[LDA+U] PtNiF6 (No. 148): net magnetic moment μ = 0.25 μ_B/atom [expt.: saturation moment per atom = 0.136 μB (LiSbF6 type, 4.2 K, magnetization vs 1/H)]
[DFT-LDA] Co (Fm-3m), started as Fmmm: net magnetic moment μ = 1.57 μ_B/atom [expt.: saturation moment per atom = 1.7 μB (close-packed cubic)]
[DFT (PBE)] Cr4LaSi2 (No. 58): net magnetic moment μ = 0.00 μ_B/atom
[DFT (r2SCAN)] NbAlCr2Se6 (No. 146): net magnetic moment μ = 0.40 μ_B/atom
[DFT (PBEsol)] CuNi2Co2 (No. 160), +1.5% biaxial strain in the (0001) plane, other dimensions held: net magnetic moment μ = 0.86 μ_B/atom
[DFT (PBEsol)] cubic perovskite RuBaO3 (No. 221): net magnetic moment μ = 0.23 μ_B/atom [expt.: saturation moment per atom = 0.16 μB (3C cubic perovskite)]
[rVV10] LaVTe4 (P2/m): net magnetic moment μ = 0.23 μ_B/atom
[DFT (PBEsol)] TaFeBa2O6 (No. 123), at 9 GPa: net magnetic moment μ = 0.34 μ_B/atom
[DFT (PBE)] orthorhombic CoMnSi, +3% shear strain between [010] and [100]: net magnetic moment μ = 1.15 μ_B/atom
[DFT (r2SCAN)] L10 PdFe (No. 123), at 1.5 GPa: net magnetic moment μ = 1.75 μ_B/atom [expt.: Fe0.5Pd0.5 (alloy, Fm-3m) at ambient pressure: saturation moment per atom = 1.604 μB]
[SCAN] NiPt2Fe (No. 10): net magnetic moment μ = 1.15 μ_B/atom
[LDA+U] CrAgSSe (No. 160): net magnetic moment μ = 0.75 μ_B/atom
[DFT (PBE)] Ni2Pd (No. 71): net magnetic moment μ = 0.55 μ_B/atom
[DFT-LDA] MoReTe4 (P-6m2), at 1.5 GPa: net magnetic moment μ = 0.00 μ_B/atom
[LAK] FeCoPdCu (Pmmm), +3% biaxial strain in the (001) plane: net magnetic moment μ = 1.35 μ_B/atom
[DFT (PBE)] Fe2CoAu (P4/mmm), -3% biaxial strain in the (110) plane: net magnetic moment μ = 1.78 μ_B/atom
[DFT (PBEsol)] InCdEu6 (No. 187): net magnetic moment μ = 5.55 μ_B/atom
[DFT (PBEsol)] B2 MnPd, -1.5% biaxial strain in the (110) plane: net magnetic moment μ = 0.00 μ_B/atom
[rSCAN] MnCdTe2 (No. 8): net magnetic moment μ = 0.00 μ_B/atom
[DFT (r2SCAN)] FeMoPBi (No. 6): net magnetic moment μ = 0.52 μ_B/atom
[DFT (PBE)] TiMo3Co8 (P-4m2): net magnetic moment μ = 0.34 μ_B/atom
[WC] Ce2NAs (No. 156): net magnetic moment μ = 0.50 μ_B/atom
[DFT (PBE)] Co9Fe (No. 38), -3% uniaxial strain along [010]: net magnetic moment μ = 1.70 μ_B/atom
[DFT (PBEsol)] SnFe6Ge2Si3 (No. 156): net magnetic moment μ = 0.54 μ_B/atom
[DFT (r2SCAN)] CsCl-type MnNi, at 16 GPa: net magnetic moment μ = 2.31 μ_B/atom
[DFT (PBE)] RuIr2Co (C2/m), +0.8% biaxial strain in the (001) plane: net magnetic moment μ = 0.36 μ_B/atom
[DFT-LDA] CoFe3B4 (No. 6), +2% uniaxial strain along [001]: net magnetic moment μ = 0.45 μ_B/atom
[DFT (PBEsol)] MnCoFe2 (No. 10): net magnetic moment μ = 1.86 μ_B/atom
[hybrid DFT (HSE06)] FeCrO4, sheet, +3% uniaxial strain in its plane, at right angles to a shortest lattice vector: net magnetic moment μ = 0.67 μ_B/atom
[DFT (r2SCAN)] FeCaGeO4 (No. 62): net magnetic moment μ = 0.00 μ_B/atom
[DFT (PBE)] EuNaInHg (P4/nmm): net magnetic moment μ = 1.78 μ_B/atom
[LDA (VWN)] Cu2CoSn (Fm-3m), at 2 GPa: net magnetic moment μ = 0.17 μ_B/atom